Computed values

At the hybrid DFT (HSE06) level, RbBa2CuC6 (space group P-6m2) shows a calculated direct gap Eg^dir of 3.47 eV and a crystallographic density Dx of 2.74 g/cc.
At the DFT (r2SCAN) level, tetragonal SrRu2Sb2 (space group I4/mmm) shows a net magnetic moment μ of 0.0 μ_B/atom.
At the r2SCAN+U level, orthorhombic CsKMnGa4O9 (space group Cmcm) shows a largest local moment of 2.67 μB, a spontaneous magnetization of 0.00 T and an E(lowest non-FM order) − E(FM) of -3 meV per magnetic atom.
According to hybrid DFT (HSE06), MgAgAs (space group F-43m) has a net magnetic moment μ of 0.0 μ_B/atom.
At the r2SCAN+U level, LaCu3Fe4O12 (space group Im-3) shows a net magnetic moment μ of 0.0 μ_B/atom.
According to r2SCAN+rVV10, rhombohedral Li7PaO6 (space group R3) has a ΔHf of -2.5 eV/atom.
According to DFT (r2SCAN), orthorhombic TiCr2H6 (space group Immm) (without spin polarization) has a ΔHf of -0.1 eV/atom.
At the DFT (r2SCAN) level, trigonal TlBeF4 (space group P-3) shows a net magnetic moment μ of 0.0 μ_B/atom.
At the DFT (r2SCAN) level, monoclinic Zr5AsP (space group Cc) shows a ΔHf of -0.9 eV/atom.
At the r2SCAN+rVV10 level, orthorhombic RbLuMnTe3 (space group Cmcm) shows a ΔHf of -1.3 eV/atom.
According to r2SCAN+U, MnVBr6 (space group R-3) has a ΔHf of -0.9 eV/atom.
At the DFT (r2SCAN) level, orthorhombic Ti2TaCo6Ge3 (space group Immm) shows a net magnetic moment μ of 0.6 μ_B/atom.
At the DFT (r2SCAN) level, Th(PO4)F (space group P21/m) shows a ΔHf of -3.4 eV/atom.
According to hybrid DFT (HSE06), orthorhombic PdSeS (space group P2_12_12_1) has a calculated direct gap Eg^dir of 1.54 eV. In experiments on PdSeS (alloy, Pbca), the band gap is 0.65 eV.
According to DD-r2SCANH with spin-orbit coupling, rhombohedral Ba2AuO2Br (space group R-3m) has a difference between the lowest direct and fundamental band gaps (E_dir − Eg) in DD-r2SCANH of 0.00 eV.
At the r2SCAN+D4 level, monoclinic GeI2Br (space group C2/m) shows a mean atomic volume of 41 A^3/atom.
According to hybrid DFT (HSE06), InGa2AlSb4 (space group I-4) has a calculated band gap of 1.0 eV.
At the r2SCAN0 level, rhombohedral sodium hexafluorophosphate (space group R-3) shows a calculated direct gap Eg^dir of 11.72 eV, a crystallographic density Dx of 2.75 g/cc and a decomposition energy ΔEd (compound minus competing phases) of -140 meV per atom. In experiments on NaPF6 (cubic, Fm-3m), the density is 2.505 g/cm³.
At the DFT (r2SCAN) level, V2ClF5 (space group Imm2) shows a largest local moment of 1.52 μB, a spontaneous magnetization of 0.00 T and an E(lowest non-FM order) − E(FM) of -4 meV per magnetic atom.
According to DFT (r2SCAN), stannite CuZn2GaS4 has a crystallographic density Dx of 4.27 g/cc, a decomposition energy ΔEd (compound minus competing phases) of 3 meV per atom and a cohesive energy of 3.53 eV/atom.
At the DFT (r2SCAN) level, rhombohedral lithium borohydride (space group R3m) shows a mean atomic volume of 9 A^3/atom.
According to evGW0, monoclinic calcium carbide (space group C2/m) has a calculated band gap of 5.1 eV.
According to DFT (r2SCAN), GdFeNi4Si3 (space group P4/mmm) has a compression modulus of 165 GPa.
According to r2SCAN+U+rVV10, cubic cesium manganese fluoride has a largest local moment of 4.29 μB, a spontaneous magnetization of 0.00 T and an E(lowest non-FM order) − E(FM) of -24 meV per magnetic atom. As measured, it has an ordered moment of 4.77 μB (for Mn, 10 K, neutron powder diffraction).
According to DFT (r2SCAN), quadruple perovskite LaCu3Mn4O12 has a largest local moment of 2.73 μB, a spontaneous magnetization of 0.60 T and a Fermi-level spin polarization magnitude of 100 %.
According to r2SCAN+rVV10, monoclinic TlFe5Te8 (space group P2) has a crystallographic density Dx of 5.71 g/cc, a cohesive energy of 3.33 eV/atom and an electronic DOS g(EF) of 0.179 per eV per atom.
At the r2SCAN+U level, SrCaFe2O5 (space group Cc) shows a net magnetic moment μ of 0.0 μ_B/atom.
According to DFT (r2SCAN), KSrPdSb (space group Ama2) has a crystallographic density Dx of 4.91 g/cc, a decomposition energy ΔEd (compound minus competing phases) of 92 meV per atom and a cohesive energy of 3.06 eV/atom.
At the the learned potential PET-MAD, at its own relaxed structure and not DFT's level, monoclinic CsTlPbO2 (space group C2/m) shows a volume after relaxation with a machine learning potential of 24.56 A^3/atom, a ML-potential energy of formation for structures optimised with the same potential of -1.105 eV/atom and a ML-potential decomposition energy (negative if stable, all structures relaxed with the same potential) of 74 meV per atom.
At the DFT (r2SCAN) level, ZrFe3CoP2 (space group Amm2) shows a net magnetic moment μ of 1.2 μ_B/atom.
At the PBEsol+DMFT at 600 K, paramagnetic level, hexagonal Cs3V2Br9 (space group P6_3/mmc) (double counting: following, kelvin: 600) shows a paramagnetic bandgap Eg calculated with DMFT of 0.6 eV and a maximum persistent local magnetic moment along one axis in the paramagnetic state (DMFT) of 2.1 μB.
According to DFT (r2SCAN), orthorhombic TaMnFe (space group Cmcm) has a mean atomic volume of 14 A^3/atom.